Calculated properties

| Formula | Symmetry | Case | Functional | Result | measured |
|---|---|---|---|---|---|
| PbCdSn2S4 | C2/m | - | LDA | lowest zone-centre optic mode frequency (negative when imaginary) 58.96 cm⁻¹ | - |
| A15 Cr3Ge | - | - | MACE-MPA-0 (machine-learned potential) | lowest zone-centre optic mode frequency (negative when imaginary) 147.7 cm⁻¹ | - |
| calcium monosilicide | #63 | at the lattice parameters of SrSi | PBE | lowest zone-centre optic mode frequency (negative when imaginary) 107.8 cm⁻¹ | - |
| Fe2CoPd | #139 | - | PET-OMat-S (machine-learned potential) | lowest zone-centre optic mode frequency (negative when imaginary) 118.3 cm⁻¹ | - |
| ilmenite sodium antimonate | #148 | +1% biaxial (0001) strain at constant perpendicular cell length | PBEsol | lowest zone-centre optic mode frequency (negative when imaginary) 148.5 cm⁻¹; orientationally averaged electronic relative permittivity ε_r,∞ 3.341; n_avg (long-wavelength limit, mean over directions) 1.828; Δn (n_e − n_o) -0.239 | unstrained NaSbO3 (R-3): refractive index 1.75 (powder, commercial grade, about 95% pure), size of the birefringence 0.21 (at 589 nm, optically negative, rotary compensator) |
| ordered In0.75Ga0.25As | #160 | - | PET-OMat-S (machine-learned potential) | lowest zone-centre optic mode frequency (negative when imaginary) 36.27 cm⁻¹ | - |
| ordered Ge0.5Si0.5S2 | #82 | - | PBE | lowest zone-centre optic mode frequency (negative when imaginary) 99.52 cm⁻¹; orientationally averaged electronic relative permittivity ε_r,∞ 5.478; n_avg (long-wavelength limit, mean over directions) 2.341; Δn (n_e − n_o) 0.062 | - |
| ordered Sc0.5Al0.5N | #164 | +1.5% equibiaxial strain in (0001) | PET-OMAD-S (machine-learned potential) | lowest zone-centre optic mode frequency (negative when imaginary) 119.9 cm⁻¹ | - |
| Hg2SSe | P-4m2 | on the lattice of Cd2SSe | PET-OMAD-S (machine-learned potential) | lowest zone-centre optic mode frequency (negative when imaginary) 10.98 cm⁻¹ | - |
| Nb2AlC MAX phase | P63/mmc | - | PET-MAD-S 1.6 (machine-learned potential) | lowest zone-centre optic mode frequency (negative when imaginary) 86.48 cm⁻¹ | - |
| vacancy-ordered double perovskite Cs2SnBr6 | Fm-3m | - | r2SCAN | lowest zone-centre optic mode frequency (negative when imaginary) 33.50 cm⁻¹ | - |
| magnesium metasilicate | #161 | - | MACE-MPA-0 (machine-learned potential) | lowest zone-centre optic mode frequency (negative when imaginary) 260.5 cm⁻¹ | - |